| Crystal | Symmetry | Functional | Remark | Volume per atom [Å^3/atom] | lab value |
|---|---|---|---|---|---|
| PuTe | Fm-3m | MACE-MPA-0 (machine-learned potential) | - | 31.2 | volume = 29.09 Å³/atom (diffraction) |
| Hf6TiMnPd4 | No. 107 | PBEsol | not the ground state | 17.8 | - |
| PdCoNiSn4 | P1 | MACE-MPA-0 (machine-learned potential) | - | 19.0 | - |
| Lu2TlF7 | Cmmm | PBEsol | - | 16.2 | - |
| Nb6CoRh | Pm-3 | HSE06 | - | 16.3 | - |
| Sr3Sn2GeF18 | No. 71 | PBEsol | - | 20.2 | - |
| SrNi5P2 | Immm | PBEsol | - | 13.3 | - |
| Y4TeS4 | No. 2 | r2SCAN | - | 25.8 | - |
| AlIn | No. 51 | PET-MAD-S 1.6 (machine-learned potential) | - | 20.8 | - |
| HfAuIn | Cmcm | PET-OMAD-S (machine-learned potential) | - | 21.1 | - |
| PbCdSn2Se2S2 | C2/m | PET-MAD-S 1.6 (machine-learned potential) | - | 25.6 | - |
| Pd7PtSn | Fmm2 | optPBE-vdW | - | 16.0 | - |
| TiCl2 | C2/m | rev-vdW-DF2 | - | 19.6 | - |
| VAlF5 | Immm | PBEsol | - | 11.8 | - |
| K4NaLiB2P4 | No. 8 | r2SCAN | - | 25.8 | - |
| MnTiF6 | Fm-3m | r²SCAN+rVV10 | - | 15.4 | - |
| ZrTi4Mn | No. 12 | r2SCAN | - | 16.8 | - |
| Y2HfRh2 | No. 127 | PBEsol | - | 20.9 | - |
| BaGa4O7 | No. 176 | HSE06 | - | 12.8 | - |
| Zn6TeS5 | No. 157 | PBEsol | - | 20.5 | - |
| Ru3GaAl2 | No. 65 | PBEsol | - | 13.2 | - |
| Fe4ZnGa | C2/m | r2SCAN | - | 12.2 | - |
| YAgSe2 | P3m1 | HSE06 | - | 26.5 | - |
| SrCa2Ga2 | I4/mmm | r2SCAN | - | 31.1 | - |
| Cs4Se2TeS3 | No. 1 | PBEsol | - | 35.6 | - |
| VCr | No. 65 | r2SCAN | - | 12.1 | - |
| Ta4RuRh3Ga2Al2 | No. 44 | HSE06 | - | 15.0 | - |
| Sr5CaAs4P2 | No. 38 | r2SCAN | - | 29.4 | - |
| BaMg2TeS2 | Immm | PET-OMat-S (machine-learned potential) | - | 26.9 | - |
| ScGe2 | Cmcm | MACE-MPA-0 (machine-learned potential) | - | 18.7 | - |
| BaGeAs | No. 187 | r2SCAN | - | 29.2 | - |
| AcLaTl2Te2Se2 | No. 10 | PBEsol | - | 34.9 | - |